Simulation summary

Crystal & Symmetry & System & Theory & Remark & Result & observed \\
\hline
monoclinic SnBr$_{2}$I$_{2}$ & C2/c & pressure: 1.5 GPa & HSE06+D3(BJ) & without LO-TO splitting & highest Γ-point phonon frequency 273 cm⁻¹ & - \\
tetragonal Nb$_{3}$W$_{2}$Al & P4/mmm & - & DFT (r2SCAN) & - & (ρλ)_c 14.43 10⁻¹⁶ Ω m² & - \\
rhombohedral Al$_{2}$GaB$_{6}$ & R$\bar{3}$m & - & DFT (r2SCAN) & - & D(E) averaged from about 0.4 eV below to about 0.4 eV above E$_{F}$ 0.121 states/eV per atom; maximum zone-centre phonon frequency ω$_{max}$ of the modelled cell 958.2 cm⁻¹; excess enthalpy over a mechanical mixture of P6/mmm AlB$_{2}$ and P6/mmm GaB$_{2}$ 16.47 meV/atom & - \\
C54 TiGe2 & Fddd & -1% biaxial strain in the (001) plane & DFT (LDA) & - & average volume per atom 15 Å3/atom & unstrained TiGe2 (Fddd): volume = 15.97 Å³/atom (diffraction) \\
tetragonal LaAu$_{2}$Si$_{2}$ & I4/mmm & - & hybrid DFT (HSE06) & - & E$_{form}$ -0.6 eV atom⁻¹ & - \\
tetragonal Pd$_{4}$NiAu & P4/mmm & - & EAM (force field) & - & average volume per atom 15 Å3/atom & - \\
tetragonal MoAu$_{8}$ & I4/mmm & - & rVV10 & - & computed band-gap energy 0.0 eV & - \\
rhombohedral AgLaTe$_{2}$ & R$\bar{3}$m & - & optB88-vdW & - & bulk modulus 50 GPa & - \\